Computed values

crystal	symmetry	theory	remark	result	lab value
ZrHfCd2O6	Fm-3m	AM05	doubtful	average DOS within approximately ±0.2 eV of the Fermi level 0.070 states/eV per atom	-
Ni	-	GGA-PBEsol	-	average DOS within approximately ±0.2 eV of the Fermi level 1.659 states/eV per atom; Fermi velocity averaged over the Fermi surface 2.849 10⁵ m/s; spin polarization P close to the Fermi level -79.51 %; highest spin magnetic moment among all atomic sites 0.604 Bohr magnetons	ordered moment = 0.62 μB (for Ni, neutron scattering)